Computed values

Within DFT-PBEsol, Te substituting for P in YAlPAs (Pmm2) (1 in 8) is found to have a substitution energy of 0.14 eV. A neutral Se vacancy defect (site 1 of 5) in CdMg$_4$Se$_5$ (Cm) (pure-element reservoirs, 30-atom supercell) was studied in DFT (r2SCAN), where its formation energy equals 3.91 eV. The neutral Ga self-interstitial in BiGa$_3$P$_2$ (I$\bar{4}$m2) (pure-element reservoirs, 30-atom supercell) was studied in DFT-PBE, where its formation energy equals 1.48 eV. Within DFT-PBEsol, the (110) facet of B2 HgLa (film thickness 5.5 Å) is found to have a density of states within about 0.2 eV of the Fermi level of 1.446 states/eV per atom. Sb substituting for Sn in SnGe2Te3 (Cm) (1 in 4) was studied in DFT (r2SCAN) (remark: doubtful), where its lattice constant c equals 10.62 Å, its mean distance from the doped site to its 6 nearest neighbours equals 3.171 Å and its change in volume per atom equals -1.238 %. As measured, Co3S2Sn2 (R-3m) has an ordered moment of 0.28 μB (rhombohedral shandite, single crystal, for Co, 8 K, elastic neutron scattering). Within WC, shandite Co$_3$S$_2$Sn$_2$ is found to have a largest spin moment on one atom of 0.350 μB. Within DFT-PBE, a neutral Ti vacancy defect (next to 6 S) in SSeTi (P$\bar{3}$m1) (24 atoms per supercell) is found to have a density of states within about 0.4 eV of the Fermi level of 0.458 states/eV per atom. Experimentally, ClK (Fm-3m) has an ionisation energy of 8.6 eV (slow-electron absorption). Within DFT (r2SCAN), the (001) facet of rock-salt ClK (film thickness 9.4 Å) is found to have an ionization energy of 6.53 eV. HfO$_4$Zr (P2$_1$) was studied in MACE-MPA-0 (machine-learned potential), where its formation energy equals -3.63 eV/atom. A neutral Hg vacancy defect (site 5 of 6) in Hg$_6$Se$_5$Te (P3m1) (36 atoms per supercell) was studied in PBE+D3(BJ), where its largest spin moment on one atom equals 0.000 μB. A sheet of Hf3SeS5 was studied in DFT (LDA) (remark: doubtful: it includes the strain energy of another functional's geometry), where its energy of mixing from HfS2 and HfSe2 as such sheets equals -1.903 meV/atom. When AlAs (F-43m) is measured, the ionisation energy is 6 eV. The (110) facet of zinc-blende AlAs (film thickness 14.2 Å) was studied in DFT-PBE, where its ionization energy equals 5.31 eV.